DFT results

## Zn2W3O8 (zinc tungsten oxide) (R-3m, rhombohedral)
r2SCAN+U results
cell volume per atom: 11.3 A^3/atom

## In2S3 (R-3c)
HSE06 results
cell volume per atom: 22.1 A^3/atom
lab value: volume 21.83 Å³/atom (diffraction)

## Co20Zn3B6 (Fm-3m)
r2SCAN results
cell volume per atom: 9.8 A^3/atom

## ZnSc8Hf3Zr4N16 (R-3m)
r2SCAN results
cell volume per atom: 11.5 A^3/atom